* Fe21Al9O40 (C2): r2SCAN+U maximum on-site magnetic moment 3.88 μB, magnetization 0.08 T, energy gain of the FM state over the most stable alternative spin configuration -131 meV per magnetic atom
* Y₄B₃ (Cmcm): r2SCAN (remark: the magnetic order is undecided) maximum on-site magnetic moment 0.20 μB, magnetization 0.00 T, modulus of the electron spin polarization P(EF) 1 %
* YFe₃Si₂ (P6/mmm): r2SCAN maximum on-site magnetic moment 2.29 μB, magnetization 0.00 T, modulus of the electron spin polarization P(EF) 0.00 %, energy gain of the FM state over the most stable alternative spin configuration -90 meV per magnetic atom
* NbC8 (P6/mmm): r2SCAN maximum on-site magnetic moment 1.15 μB, magnetization 0.26 T, modulus of the electron spin polarization P(EF) 8 %, energy gain of the FM state over the most stable alternative spin configuration 12 meV per magnetic atom
* NaV₄O₈ (I-4): r2SCAN maximum on-site magnetic moment 1.03 μB, magnetization 0.41 T, modulus of the electron spin polarization P(EF) 100 %, energy gain of the FM state over the most stable alternative spin configuration 14 meV per magnetic atom
* ZrRuF₈ (P2₁/c): r2SCAN+rVV10 maximum on-site magnetic moment 1.07 μB, magnetization 0.00 T, energy gain of the FM state over the most stable alternative spin configuration -22 meV per magnetic atom
* Cr₃Mn₂ (I4/mmm): r2SCAN+rVV10 (remark: the magnetic order is undecided) maximum on-site magnetic moment 3.19 μB, magnetization 0.65 T, modulus of the electron spin polarization P(EF) 16 %
* CrRuO₄ (P2₁/c): r2SCAN maximum on-site magnetic moment 2.06 μB, magnetization 0.00 T, modulus of the electron spin polarization P(EF) 95 %
* YMo₃(BO₃)₄ (R32): r2SCAN+U (remark: the magnetic order is undecided) maximum on-site magnetic moment 1.79 μB, magnetization 0.00 T, energy gain of the FM state over the most stable alternative spin configuration -2 meV per magnetic atom
* Sr₃V₂MoGe₃ (Pmmm): r2SCAN maximum on-site magnetic moment 0.83 μB, magnetization 0.01 T, modulus of the electron spin polarization P(EF) 2 %, energy gain of the FM state over the most stable alternative spin configuration -13 meV per magnetic atom
* NiSi₂O₅ (Pbcn): r2SCAN+U maximum on-site magnetic moment 1.71 μB, magnetization 0.00 T, energy gain of the FM state over the most stable alternative spin configuration -2 meV per magnetic atom
* La₅Th₈PuAm (P3m1): r2SCAN (remark: the magnetic order is undecided) maximum on-site magnetic moment 7.08 μB, energy gain of the FM state over the most stable alternative spin configuration -51 meV per magnetic atom
* Mo₃O₅ (Pmmm): r2SCAN+U maximum on-site magnetic moment 1.78 μB, magnetization 0.00 T, modulus of the electron spin polarization P(EF) 0.00 %, energy gain of the FM state over the most stable alternative spin configuration -252 meV per magnetic atom
* CuFeGaRhO5 (Cmc21): r2SCAN+U+rVV10 (remark: the magnetic order is undecided) maximum on-site magnetic moment 3.36 μB, magnetization 0.00 T, energy gain of the FM state over the most stable alternative spin configuration -55 meV per magnetic atom
* terbium chromite (Pnma): r2SCAN (remark: 4f moments left out) maximum on-site magnetic moment 2.34 μB, magnetization 0.00 T, energy gain of the FM state over the most stable alternative spin configuration -36 meV per magnetic atom; vs expt.: ordered moment = 8.38 μB (for Tb, neutron diffraction)
* Li6MnO4 (Pnma): r2SCAN+U maximum on-site magnetic moment 3.90 μB, magnetization 0.00 T, energy gain of the FM state over the most stable alternative spin configuration -111 meV per magnetic atom
* Pb₂ScOsO₆ (C2/m): HSE06 maximum on-site magnetic moment 1.37 μB, magnetization 0.00 T, energy gain of the FM state over the most stable alternative spin configuration -57 meV per magnetic atom
* BaCo2SnN2 (Pmmm): r2SCAN maximum on-site magnetic moment 1.20 μB, magnetization 0.00 T, modulus of the electron spin polarization P(EF) 0.00 %, energy gain of the FM state over the most stable alternative spin configuration -71 meV per magnetic atom
* Cu₃OsO₆ (Ia-3): r2SCAN+U maximum on-site magnetic moment 0.76 μB, magnetization 0.11 T, modulus of the electron spin polarization P(EF) 100 %
* YMnNi4 (F-43m): r2SCAN maximum on-site magnetic moment 4.14 μB, magnetization 0.80 T, modulus of the electron spin polarization P(EF) 73 %, energy gain of the FM state over the most stable alternative spin configuration 30 meV per magnetic atom
* Fe₂Ge (Pbcm): r2SCAN maximum on-site magnetic moment 2.79 μB, magnetization 1.53 T, modulus of the electron spin polarization P(EF) 58 %, energy gain of the FM state over the most stable alternative spin configuration 26.1 meV per magnetic atom
* Ba₈Mn₄Ta₂Sb₂O₂₃ (I-4m2): r2SCAN maximum on-site magnetic moment 3.78 μB, magnetization 0.00 T, modulus of the electron spin polarization P(EF) 0.00 %, energy gain of the FM state over the most stable alternative spin configuration -6.5 meV per magnetic atom
* CuSnOF7 (P4mm): r2SCAN+rVV10 maximum on-site magnetic moment 0.99 μB, magnetization 0.24 T, energy gain of the FM state over the most stable alternative spin configuration 7 meV per magnetic atom
* CuMgO₂ (C2/m): r2SCAN+U maximum on-site magnetic moment 0.68 μB, magnetization 0.00 T, energy gain of the FM state over the most stable alternative spin configuration -5 meV per magnetic atom